Simulation summary

HSE06@PBE run on Al2O3 [Pnnm] finished: calculated energy gap = 5.14 eV; vs expt.: Al2O3 (hR10, R-3c): band gap 8.7 eV (ceramic, >99% purity)
PBE run on MgAu₂TiGe₂ (112̄0) [R3m, rhombohedral], 8.6-Å-thick slab (remark: doubtful: it includes the strain energy of another functional's geometry) finished: specific surface energy = 1.21 J/m2
PBEsol run on AgAl [Pm, monoclinic], Si-for-Al substitution (site 2 of 4), 1 out of 16 finished: energy of substitution = 0.48 eV
optB86b-vdW run on alpha-cristobalite SiO2 [P41212], (100) surface, 10.2 Å film finished: calculated direct band gap = 2.136 eV; vs expt.: bulk SiO2 (P42/mnm): optical gap 8.75 eV (single crystal, 290 K, optical absorption threshold)
PBEsol run on pyrite-type CdS₂, Br-for-S substitution, 1 out of 16 finished: maximum spin magnetic moment on a single atom = 0.376 Bohr magnetons
PBEsol run on Al₅InAs₄Sb₂ [C222, orthorhombic] finished: average bond length from Al to its 4 closest atoms = 2.546 Å
PBE run on ScGaO3 [R3c], (11-20) surface, 7.8 Å film finished: electron affinity = 4.08 eV
r2SCAN run on Re₂C [P6₃/mmc, hexagonal], neutral C vacancy, C-rich limit, 24-atom supercell finished: ΔE_f = 1.87 eV